Calculated properties

| Compound | Space group | Case | Theory | Remark | Result | expt. |
|---|---|---|---|---|---|---|
| RuNiAl2 | P4/mmm | +4.5% shear strain between [100] and [001] | DFT (PBEsol) | - | electronic density of states near the Fermi level (within about 0.2 eV) 0.350 states/eV per atom; average Fermi velocity 5.280 10⁵ m/s; total energy per atom referenced to zero strain 9.150 meV atom⁻¹; shear stress 5.173 GPa | - |
| PbAl2SnO6 | I-42m, tetragonal | - | SevenNet-l3i5 (machine-learned potential) | without LO-TO splitting | highest optical phonon frequency at Γ 707 cm-1 | - |
| SiO2 (silica) | Ima2, orthorhombic | +1% [100] uniaxial strain | optB88-vdW | - | calculated Eg^dir 6.482 eV | unstrained SiO2 (P42/mnm): optical gap = 8.75 eV (single crystal, 290 K, optical absorption threshold) |
| In5P4As | R3m | +3% biaxial strain in the (0001) plane | DFT (PBE) | doubtful: the gap is so narrow that the bands may be crossed or inverted | calculated Eg^dir 0.127 eV | - |
| ScTaO4 (scandium tantalate) | P-1, triclinic | under uniaxial strain of +1.5% in the [100] direction, other dimensions fixed | DFT (PBEsol) | - | lowest ω_opt(Γ) (< 0 if imaginary) 123.1 cm-1; direction-averaged optical dielectric constant 5.455; polarization-averaged long-wavelength refractive index 2.336 | - |
| Ga4SbAs3 | R3m, rhombohedral | - | CHGNet 0.3.0 (machine-learned potential) | - | atomic volume 25.2 Å3/atom | - |
| PbSrIr2O6 | P-6m2, hexagonal | - | r2SCAN meta-GGA | - | atomic volume 13.7 Å3/atom | - |
| NbReB | Fmmm | - | DFT (PBEsol) | - | electronic density of states near the Fermi level (within about 0.2 eV) 0.672 states/eV per atom | - |